First-principles data

trigonal CoAs2O6 (P-31m)
functional: LDA
remark: not the ground state
largest single-site spin moment (m_max): 2.606 μB
expt.: ordered moment 2.66 μB (for Co, low-temperature neutron powder diffraction)